DFT results

[PBE] Cr (space group Im-3m): atomic volume = 11.5 Å3/atom; vs lab value: volume 11.99 Å³/atom (diffraction)